{"formula": "CaY2GeO6", "sg": "R-3, no. 148", "xc": "GW (G₀W₀@r²SCAN)", "calculated Eg (direct) [eV]": 6.566}
{"formula": "ZnYSn2", "sg": "P4/mmm, no. 123", "xc": "r²SCAN-L", "electronic density of states near the Fermi level (within about 0.2 eV) [states/eV per atom]": 0.473, "mean carrier speed at the Fermi energy [10⁵ m/s]": 6.891}
{"formula": "Ga2AlBSb4", "sg": "P3m1", "xc": "PBEsol", "elastic-constant Debye temperature TD [K]": 281.7}
{"formula": "IrNi", "sg": "Pm-3m", "case": "on the lattice of IrAl", "xc": "r2SCAN", "mean NN distance [Å]": 2.592, "avg. NN distance at the Ni site (8 neighbors) [Å]": 2.592}
{"formula": "NbWO4", "sg": "P2/m", "xc": "r²SCAN+rVV10", "remark": "without LO-TO splitting", "highest Γ-point phonon frequency [cm^-1]": 622}
{"formula": "Rb3NaAuICl2", "sg": "Pm", "case": "+0.75% shear strain between [100] and [010]", "xc": "MVS", "calculated Eg (direct) [eV]": 3.126}
{"formula": "CdFeSn", "sg": "P4/nmm, no. 129", "xc": "LDA", "magnetization M [μB/atom]": 0.00}
{"formula": "ScCu4In", "sg": "F-43m", "case": "+2.4% uniaxial strain along [001], other dimensions held", "xc": "PBEsol", "softest optical mode frequency at q = 0 (negative if unstable) [cm^-1]": 100.5}
{"formula": "SrSnHgO2Cl2", "sg": "Cm, no. 8", "xc": "r2SCAN", "static dielectric constant ε0": 13.3}
{"formula": "Nb3W3Ge2Si", "sg": "P-62m, no. 189", "xc": "PBEsol", "enthalpy of formation [eV/atom]": -0.38}
{"formula": "GaAlSTeSe", "sg": "P1, no. 1", "xc": "PBEsol+D3", "atomic volume [A^3/atom]": 25.0}
{"formula": "Cu2AuBiSe4", "sg": "I-42m", "xc": "HSE06", "atomic volume [A^3/atom]": 24.9}
{"formula": "TaNb2C2", "sg": "R-3m, no. 166", "xc": "PBEsol", "product of resistivity and electron mean free path in the ab plane [10⁻¹⁶ Ω m²]": 14.86, "bulk resistivity × MFP, c direction [10⁻¹⁶ Ω m²]": 9.911, "Poisson's ratio (Hill)": 0.272, "longitudinal sound velocity vl (polycrystalline) [km s⁻¹]": 6.675, "transverse wave speed cT in a polycrystalline solid [km s⁻¹]": 3.738, "elastic-constant Debye temperature TD [K]": 531.8}
{"formula": "HfSi2C3", "sg": "P3m1, no. 156", "xc": "r2SCAN", "atomic volume [A^3/atom]": 12.1}
{"formula": "CaTlSeI", "sg": "R3m", "xc": "r2SCAN", "electron band mass [m_0]": 1.27}
{"formula": "LiAg3Ge2O6", "sg": "P21, no. 4", "xc": "HSE06", "enthalpy of formation [eV/atom]": -1.14}
{"formula": "ordered AuBr0.5I0.5", "sg": "P-421m, no. 113", "case": "at 1 GPa", "xc": "LDA", "remark": "without LO-TO splitting", "highest Γ-point phonon frequency [cm^-1]": 240}
{"formula": "Na2LaBiSeS3", "sg": "Pm, no. 6", "xc": "optB88-vdW", "atomic volume [A^3/atom]": 25.9}
{"formula": "Cs2InScS4", "sg": "P-3m1, no. 164", "xc": "PBEsol", "static dielectric constant ε0": 14.3}
{"formula": "RbLiZnF6", "sg": "P312, no. 149", "case": "+1.5% uniaxial strain along [0001]", "xc": "r2SCAN", "energy difference ΔE with respect to the unstrained lattice [meV/atom]": 0.344, "stress along the uniaxial loading direction (positive for tension) [GPa]": 0.485}
{"formula": "rutile SnO2", "sg": "P42/mnm", "xc": "QSGW", "calculated Eg [eV]": 3.93, "measured": "band gap 3.6 eV (300 K, optical)"}
{"formula": "Sr2ZnGa3", "sg": "Pmm2, no. 25", "xc": "PBEsol", "remark": "doubtful: it relaxed to a cell whose proportions differ from the given one's by over 8%", "electronic density of states near the Fermi level (within about 0.2 eV) [states/eV per atom]": 0.646, "Drude plasma energy ħω_p averaged over directions [eV]": 4.194, "ρ × λ (directional average) [10⁻¹⁶ Ω m²]": 16.01}
{"formula": "AuBiO4", "sg": "I-4, no. 82", "xc": "PBEsol", "electron band mass [m_0]": 0.50}
{"formula": "BaMgAsBr", "sg": "P4/nmm, no. 129", "xc": "PBEsol", "atomic volume [A^3/atom]": 28.3}
{"formula": "PdCu", "sg": "R-3m", "xc": "PBEsol", "electronic density of states near the Fermi level (within about 0.2 eV) [states/eV per atom]": 0.482, "mean carrier speed at the Fermi energy [10⁵ m/s]": 6.227, "Drude plasma energy ħω_p averaged over directions [eV]": 6.694, "ħω_p,ab [eV]": 7.055, "Drude plasma energy ħω_p along the c axis [eV]": 5.905, "ρ × λ (directional average) [10⁻¹⁶ Ω m²]": 8.001}
{"formula": "TiSi3C4", "sg": "P3m1, no. 156", "xc": "PBEsol", "atomic volume [A^3/atom]": 11.0}
{"formula": "InPd5As", "sg": "P4/mmm, no. 123", "xc": "MACE-MPA-0 (machine-learned potential)", "remark": "without LO-TO splitting", "highest Γ-point phonon frequency [cm^-1]": 212}
{"formula": "CuCd2GaS4", "sg": "I-4, no. 82", "xc": "PET-OMAD-S (machine-learned potential)", "bulk modulus K [GPa]": 70}
{"formula": "BaMg2Ag4", "sg": "I4/mmm", "xc": "PBEsol", "remark": "doubtful", "electronic density of states near the Fermi level (within about 0.2 eV) [states/eV per atom]": 0.328}
{"formula": "ScSb3Ga4O12", "sg": "P2, no. 3", "xc": "r2SCAN", "electron band mass [m_0]": 0.64}
{"formula": "TaTiGe2Si2", "sg": "C2", "case": "on the lattice of ZrTiGe2Si2", "xc": "PBEsol", "electrical resistivity at 300 K [μΩ·cm]": 20.6}
{"formula": "ordered Ta0.25Nb0.75", "sg": "P2/m, no. 10", "case": "on the lattice of TaMo3", "xc": "LDA (VWN)", "electronic density of states near the Fermi level (within about 0.2 eV) [states/eV per atom]": 1.333}